{"compound": "MoCu3", "space_group": "P63/mmc", "method": "PBEsol", "energy of formation [eV/atom]": 0.34}
{"compound": "Hf2SiGeO8", "space_group": "I-4m2", "method": "r2SCAN", "energy of formation [eV/atom]": -3.20}
{"compound": "fluorite-type silicon dioxide", "method": "HSE06", "calculated smallest direct gap [eV]": 3.634, "observed": "SiO2 (P42/mnm): optical gap = 8.75 eV (single crystal, 290 K, optical absorption threshold)"}
{"compound": "MnCr5", "space_group": "Cmmm", "system": "on the lattice of MoCr5", "method": "mBEEF", "calculated band gap [eV]": 0.00}
{"compound": "Co3Ga", "space_group": "Fm-3m", "method": "RPA@PBEsol", "remark": "doubtful: it includes the strain energy of another functional's geometry", "energy of formation [eV/atom]": -0.13}
{"compound": "Co3Ge", "space_group": "Cmcm", "system": "spins ferromagnetic", "method": "r2SCAN", "remark": "doubtful: it relaxed to a cell whose proportions differ from the given one's by over 8%", "density of states within about 0.2 eV of the Fermi level [states/eV per atom]": 0.605, "spin polarisation near the Fermi level [%]": -34.30, "largest spin moment on one atom [μB]": 1.928}
{"compound": "W2Mo2SeTe7", "space_group": "Cm", "system": "+2% biaxial strain in the (100) plane", "method": "rev-vdW-DF2", "volume [Å³/atom]": 25.6}
{"compound": "LiIr2NaO6", "space_group": "R3", "method": "LAK", "calculated band gap [eV]": 0.00}
{"compound": "ZrTa2SnSe8", "space_group": "P2/m", "method": "rev-vdW-DF2", "energy of formation [eV/atom]": -0.81}
{"compound": "Re3Pt12Ni", "space_group": "P4/mmm", "method": "PBEsol", "volume [Å³/atom]": 14.6}
{"compound": "Sr3MoSe6", "space_group": "C2/m", "method": "r2SCAN", "energy of formation [eV/atom]": -1.29}
{"compound": "V5Al2C3", "space_group": "R-3m", "system": "+3% shear strain between [1-100] and [11-20]", "method": "HISS", "calculated band gap [eV]": 0.00}
{"compound": "TlSiTe3", "space_group": "C2/m", "method": "r2SCAN+D3(BJ)", "density of states within about 0.2 eV of the Fermi level [states/eV per atom]": 0.290}
{"compound": "Y2Ir6B", "space_group": "Fm-3m", "system": "+2% biaxial strain in the (001) plane", "method": "r2SCAN", "density [g/cm³]": 15.79, "mean distance to the nearest neighbour [Å]": 2.304, "shortest distance from B to its first shell of neighbours [Å]": 2.102, "longest distance from B to its first shell of neighbours [Å]": 2.154, "strain normal to the (001) plane [%]": -1.727}
{"compound": "InGaO3 II", "system": "+2.25% shear strain between [1-100] and [0001]", "method": "M06-HF", "calculated smallest direct gap [eV]": 11.68, "observed": "unstrained InGaO3 (β-Ga2O3 type, C2/m): band gap = 3.3 eV (approximate)"}
{"compound": "FeCu2", "space_group": "P21/m", "system": "+3% shear strain between [100] and [010]", "method": "r2SCAN", "remark": "not the ground state", "density of states within about 0.4 eV of the Fermi level [states/eV per atom]": 0.706, "largest spin moment on one atom [μB]": 2.899}
{"compound": "RbAgC2N2", "space_group": "R-3m", "method": "r2SCAN", "energy of formation [eV/atom]": -0.08}
{"compound": "CaRuO4", "space_group": "I41/amd", "method": "HSE06", "calculated smallest direct gap [eV]": 2.544, "largest spin moment on one atom [μB]": 0.795}
{"compound": "PbHgS2", "space_group": "P4/mmm", "method": "RPA@r2SCAN", "energy of formation [eV/atom]": -0.36}
{"compound": "GeBi2Se4", "space_group": "R-3m", "system": "+0.8% biaxial strain in the (0001) plane", "method": "OFR2", "density of states within about 0.2 eV of the Fermi level [states/eV per atom]": 0.442}
{"compound": "Li3O2", "space_group": "R-3m", "method": "PBEsol", "remark": "doubtful", "lattice constant c [Å]": 6.396}
{"compound": "Al4Zr2C5", "space_group": "R-3m", "system": "+0.75% biaxial strain in the (10-10) plane", "method": "r2SCAN", "volume [Å³/atom]": 12.1, "observed": "unstrained Al4Zr2C5 (R3m): volume = 11.86 Å³/atom (diffraction)"}
{"compound": "AgYPo2", "space_group": "Fd-3m", "method": "r2SCAN", "hole mass (harmonic mean over directions) [m_e]": 0.330, "energy relative to the R-3m order [meV/atom]": 0.528}
{"compound": "SnReS4", "space_group": "P3m1", "method": "rVV10", "bulk modulus [GPa]": 49}
{"compound": "carbon disulphide", "space_group": "P63/mmc", "system": "at 1.5 GPa", "method": "r2SCAN+D3(BJ)", "density [g/cm³]": 3.170, "mean distance to the nearest neighbour [Å]": 2.126, "shortest distance from C to another atom [Å]": 2.126, "observed": "CS2 (Cmce) at ambient pressure: density = 1.554 g/cm³"}
{"compound": "Ta5TiGa2C2", "space_group": "Amm2", "method": "PBEsol", "bulk modulus [GPa]": 221}
{"compound": "NaLiHfTeO6", "space_group": "R3", "method": "SevenNet-l3i5 (machine-learned potential)", "shear modulus (Hill average) [GPa]": 24.93, "Young's modulus (Hill average) [GPa]": 65.97, "elastic constant C11 [GPa]": 185.0, "elastic constant C12 [GPa]": 98.99, "elastic constant C13 [GPa]": 18.90, "elastic constant C33 [GPa]": 54.68}
{"compound": "TiAg6Al5", "space_group": "Cmmm", "system": "+0.5% biaxial strain in the (001) plane", "method": "r2SCAN", "lattice constant a [Å]": 4.083, "lattice constant b [Å]": 12.32, "lattice constant c [Å]": 7.868, "density [g/cm³]": 6.965, "mean distance to the nearest neighbour [Å]": 2.786, "shortest distance from Al to its first shell of neighbours [Å]": 2.738}
{"compound": "rhombohedral BFO", "system": "+5.4% shear strain between [0001] and [11-20]", "method": "PBEsol", "remark": "doubtful: two programs disagree under PBEsol", "mean electron mass [m_e]": 4.34}
{"compound": "potassium tantalum oxide", "space_group": "Fd-3m", "method": "r2SCAN", "calculated band gap [eV]": 3.86, "observed": "band gap = 4.6 eV (powder)"}
{"compound": "InGa2Se4", "space_group": "P-42m", "system": "-1.2% biaxial strain in the (100) plane", "method": "r2SCAN", "volume [Å³/atom]": 27.8}
{"compound": "VO2", "space_group": "Fmm2", "system": "on the lattice of TaO2", "method": "rVV10", "calculated band gap [eV]": 0.00, "observed": "unstrained VO2 (P21/c): band gap = 0.6 eV (298 K)"}